Calculated properties

| Formula | Space group | System | Theory | Remark | Highest optical phonon frequency at Γ [cm^-1] | observed |
|---|---|---|---|---|---|---|
| MnCoNiSi (manganese cobalt nickel silicide) | F-43m, cubic | - | GGA-PBE | without LO-TO splitting | 288 | - |
| B2 CoAl | Pm-3m | +1.5% uniaxial strain along [111] | SevenNet-0 (machine-learned potential) | without LO-TO splitting | 249 | - |
| HfV3O8 (hafnium vanadium oxide) | Pmmm, orthorhombic | - | PET-OMat-S (machine-learned potential) | without LO-TO splitting | 820 | - |
| Al2CS | R3m, rhombohedral | - | MACE-MPA-0 (machine-learned potential) | without LO-TO splitting | 697 | - |
| BiSbSe3 | R3m, rhombohedral | +0.5% (0001) biaxial strain | PET-OMAD-S+D3(BJ) (machine-learned potential) | without LO-TO splitting | 197 | - |
| BaSrZr2O6 (barium strontium zirconium oxide) | Fm-3m, cubic | - | MACE-MPA-0+D3(BJ) (machine-learned potential) | without LO-TO splitting | 801 | - |
| tetragonal perovskite barium titanate | - | +0.5% [001] uniaxial strain | rigid-ion Morse (force field) | doubtful; without LO-TO splitting | 644 | unstrained BaTiO3 (P4mm): highest zone-centre phonon = 519 cm⁻¹ (polycrystal, Raman) |
| O3-sodium cobalt oxide | R-3m, rhombohedral | -4.5% [0001] uniaxial strain | GGA-PBEsol | without LO-TO splitting | 588 | unstrained NaCoO2 (R-3m): highest zone-centre phonon = 586 cm⁻¹ (powder, Raman scattering) |
| LiCsClBr | R3m, rhombohedral | - | WC | without LO-TO splitting | 269 | - |
| silicon-I | - | - | WC | without LO-TO splitting | 509 | highest zone-centre phonon = 520.2 cm⁻¹ (diamond, single crystal, 298 K, Raman scattering) |
| In2AlAsSb2 | P3m1 | +2% biaxial strain in the (0001) plane | GGA-PBEsol | without LO-TO splitting | 306 | - |
| Al2TaNbO8 (aluminum tantalum niobium oxide) | Cm, monoclinic | - | MACE-MPA-0+D3(BJ) (machine-learned potential) | without LO-TO splitting | 904 | - |
| ScGaAl2N4 (scandium gallium aluminum nitride) | Pm, monoclinic | +4.5% (010) biaxial strain | r2SCAN meta-GGA | without LO-TO splitting | 691 | - |
| Na3PaF8 | I4/mmm | - | r2SCAN meta-GGA | without LO-TO splitting | 542 | - |
| hcp Ir | P63/mmc | at 15 GPa | PET-OMat-S (machine-learned potential) | without LO-TO splitting | 217 | - |
| lithium bismuthide | P63/mmc, hexagonal | +0.8% [11-20] uniaxial strain | GGA-PBEsol | without LO-TO splitting | 405 | - |
| HfNbO4 (hafnium niobium oxide) | P-4m2, tetragonal | - | PET-OMat-S (machine-learned potential) | without LO-TO splitting | 626 | - |
| CuPt-ordered AlGaAs2 | R3m, rhombohedral | +3% [1-100] uniaxial strain | DFT-LDA | without LO-TO splitting | 364 | - |
| mercuric chloride | R-3m, rhombohedral | - | DFT-LDA | without LO-TO splitting | 222 | - |
| TmCd intermetallic | Pm-3m, cubic | in the TmZn lattice | PET-OMat-S (machine-learned potential) | without LO-TO splitting | 138 | - |
| Ni4P3S5 | R3 | - | MACE-MPA-0 (machine-learned potential) | without LO-TO splitting | 383 | - |
| Ru3Rh2 intermetallic | C2/m, monoclinic | - | SevenNet-l3i5 (machine-learned potential) | without LO-TO splitting | 247 | - |
| TiVSi4 (titanium vanadium silicide) | Amm2, orthorhombic | - | PET-MAD-S 1.6 (machine-learned potential) | without LO-TO splitting | 475 | - |
| zirconium titanate | Cmmm, orthorhombic | -0.8% (100) biaxial strain | GGA-PBE | without LO-TO splitting | 774 | unstrained ZrTiO4 (zirconium titanate, Zr/Ti disordered, Pbcn): highest zone-centre phonon = 790 cm⁻¹ (powder, Raman spectroscopy) |
| CsCu2Br3 (cesium copper bromide) | Cmcm, orthorhombic | under 2 GPa pressure | GGA-PBEsol | without LO-TO splitting | 210 | - |
| tungsten disulfide | - | ultrathin sheet, in-plane ε_xx = ε_yy = +3% | GGA-PBE | without LO-TO splitting | 414 | - |
| zircon-type hafnium silicate | - | strained +1.12% in shear between [100] and [001] | PET-OMat-S (machine-learned potential) | without LO-TO splitting | 991 | unstrained HfSiO4 (I41/amd): highest zone-centre phonon = 1018 cm⁻¹ (Raman spectroscopy) |
| CdHgZn2S4 (cadmium mercury zinc sulfide) | P3m1, trigonal | +2.4% (0001) biaxial strain | SevenNet-0 (machine-learned potential) | without LO-TO splitting | 291 | - |
| HfNbN2 | P4/mmm | - | GGA-PBEsol | without LO-TO splitting | 521 | - |
| In2AlAs3 (indium aluminum arsenide) | P3m1, trigonal | - | PET-MAD-S 1.6+D3(BJ) (machine-learned potential) | without LO-TO splitting | 365 | - |
| Ti4Mo4C5 | Cm | - | PET-OMAD-S (machine-learned potential) | without LO-TO splitting | 753 | - |
| VMo2N3 (vanadium molybdenum nitride) | R32, rhombohedral | - | SevenNet-l3i5 (machine-learned potential) | without LO-TO splitting | 522 | - |